We ran r2SCAN+rVV10 on Sr2CuSi in R3m, no. 160 and found that its cell volume per atom is 31.4 Å³ per atom. We ran r2SCAN+rVV10 on Cu24Sb8Te32Cl in Cm, no. 8 (no spin) and found that its cell volume per atom is 27.4 Å³ per atom. We ran DFT-r2SCAN on Sr4Ir3O10 in P21/c and found that its cell volume per atom is 13.6 Å³ per atom. We ran DFT-PBEsol on CaGaN in P4/nmm, no. 129 and found that its cell volume per atom is 15.5 Å³ per atom. Measurements on it find a volume of 16.05 Å³/atom (diffraction). When ZrMoN2 in P63/mmc, no. 194 is calculated with DFT-r2SCAN, the cell volume per atom is 11.0 Å³ per atom. We ran DFT-r2SCAN on Na5Gd4Si4O16F in I-4, no. 82 and found that its cell volume per atom is 12.4 Å³ per atom. We ran DFT-r2SCAN on Bi3SbO7 in P-1, no. 2 and found that its cell volume per atom is 15.0 Å³ per atom. As measured, it has a volume of 14.88 Å³/atom (diffraction). When ordered Hf0.25Ti0.75N in R-3m, no. 166 is calculated with DFT-r2SCAN, the cell volume per atom is 10.0 Å³ per atom. When Ag2MgSiSe4 in Pmn21, no. 31 is calculated with r2SCAN+rVV10, the cell volume per atom is 24.7 Å³ per atom. We ran r2SCAN+rVV10 on Tl3InO6 in R-3, no. 148 and found that its cell volume per atom is 14.3 Å³ per atom. We ran HSE06+D3 on Cu2CdGeTe3S in Cm, no. 8 and found that its cell volume per atom is 25.1 Å³ per atom. When Aurivillius-phase SrBi2Ta2O9 in Cmc21, no. 36 is calculated with DFT-r2SCAN, the cell volume per atom is 13.9 Å³ per atom. In experiments on it, the volume is 13.65 Å³/atom (diffraction). When LiCaN in Pnma is calculated with r2SCAN+rVV10, the cell volume per atom is 14.0 Å³ per atom. When Y2CoGe4 in Amm2, no. 38 is calculated with DFT-r2SCAN, the cell volume per atom is 19.2 Å³ per atom. When YNi2Al3 in P6/mmm, no. 191 is calculated with DFT-r2SCAN, the cell volume per atom is 15.7 Å³ per atom. When LiPbI3 in P-3, no. 147 is calculated with DFT-r2SCAN, the cell volume per atom is 38.3 Å³ per atom. When Ag16Sn7TcSe16S8 in Pm, no. 6 is calculated with r2SCAN+rVV10, the cell volume per atom is 25.7 Å³ per atom. When YN in F-43m is calculated with DFT-r2SCAN, the cell volume per atom is 18.3 Å³ per atom. Experiment gives YN (Fm-3m) a volume of 14.65 Å³/atom (diffraction). When La8TiIr24Ga15 in Cmm2, no. 35 is calculated with DFT-r2SCAN, the cell volume per atom is 17.7 Å³ per atom. We ran r2SCAN+U on BaV8O16 in P-1 and found that its cell volume per atom is 11.7 Å³ per atom. When rock-salt PbTe is calculated with r2SCAN+rVV10, the cell volume per atom is 34.3 Å³ per atom. In experiments on it, the volume is 33.90 Å³/atom (diffraction). When Y2Ir2Ga in Immm is calculated with DFT-PBEsol, the cell volume per atom is 19.6 Å³ per atom. When Sc4PdPt2 in R-3m, no. 166 is calculated with DFT-r2SCAN, the cell volume per atom is 19.5 Å³ per atom. When LiCuMg28Al2O32 in Cmmm, no. 65 is calculated with r2SCANh, the cell volume per atom is 9.1 Å³ per atom.